r²SCAN run on La2YCu3O6 (space group C2/m) finished: average volume per atom = 17.1 Å³/atom
vdW-DF3-opt2 run on CsScS2 (space group P6_3/mmc) finished: average volume per atom = 25.2 Å³/atom
GGA-PBEsol run on sodium antimony disulfide (space group C2/c) finished: average volume per atom = 23.0 Å³/atom; vs observed: NaSbS2 (P-1): volume = 23.95 Å³/atom (diffraction)
GGA-PBEsol run on NiSn8 (space group P-62m) finished: average volume per atom = 24.7 Å³/atom
vdW-DF-cx run on PtP2O2 (space group R-3m) finished: average volume per atom = 15.3 Å³/atom
EAM (force field) run on NiPtAg4Cu10 (space group Pm), -1.5% uniaxial strain along [001] finished: average volume per atom = 13.4 Å³/atom
GGA-PBEsol run on Sr2Cr3O3S2 (space group Pbam) finished: average volume per atom = 14.8 Å³/atom
GGA-PBEsol run on bismuth oxytelluride (space group I4/mmm), [110] axis strained uniaxially by +1% finished: average volume per atom = 20.0 Å³/atom
MACE-MPA-0 (machine-learned potential) run on Co6RhNi (space group Pmm2) finished: average volume per atom = 11.4 Å³/atom
r²SCAN run on Hf2Pt2GaBi (space group Pmn2_1) finished: average volume per atom = 21.0 Å³/atom
r²SCAN run on AgCO3 (space group R-3c), (0001) plane strained biaxially by +3% finished: average volume per atom = 11.5 Å³/atom
GGA-PBEsol run on Au5Sn (space group R32) finished: average volume per atom = 17.9 Å³/atom; vs observed: volume = 17.88 Å³/atom (diffraction)
vdW-DF2 run on Fr3RbCu4 (space group Pmmm), (001) plane strained biaxially by -1% finished: average volume per atom = 44.6 Å³/atom
r²SCAN run on Zr4Ir3RhPt4Zn4 (space group P-43m) finished: average volume per atom = 16.1 Å³/atom
CHGNet 0.3.0 (machine-learned potential) run on B2 CoGa (space group Pm-3m), at 15 GPa finished: average volume per atom = 11.2 Å³/atom; vs observed: CoGa (Pm-3m) at ambient pressure: volume = 11.98 Å³/atom (diffraction)
GGA-PBEsol run on FeCoPt6Ni6 (space group Cm) finished: average volume per atom = 12.8 Å³/atom
GGA-PBEsol run on PtZn8 (space group I4/mmm), (001) plane strained biaxially by +1% finished: average volume per atom = 13.9 Å³/atom
GGA-PBEsol run on CrAl2Mo2C5 (space group R3m) finished: average volume per atom = 9.5 Å³/atom
EAM (force field) run on PtCo4Ni3 (space group Pmm2), (010) plane strained biaxially by -2% finished: average volume per atom = 11.3 Å³/atom
GGA-PBEsol run on ZrFe6Ge4Si2 (space group P6/mmm) (remark: doubtful) finished: average volume per atom = 12.8 Å³/atom
MACE-MPA-0 (machine-learned potential) run on Hf2TaV3C4 (space group P-3m1) finished: average volume per atom = 12.7 Å³/atom
GGA-PBEsol run on Pb7Se3Te4 (space group R-3m), [0001] axis strained uniaxially by +1.6% finished: average volume per atom = 31.3 Å³/atom
PET-OMAD-S (machine-learned potential) run on PtCu (space group Pmmn) finished: average volume per atom = 13.5 Å³/atom
r²SCAN run on Cd6S2Se3Te (space group Pm), [001] axis strained uniaxially by +0.8% finished: average volume per atom = 28.8 Å³/atom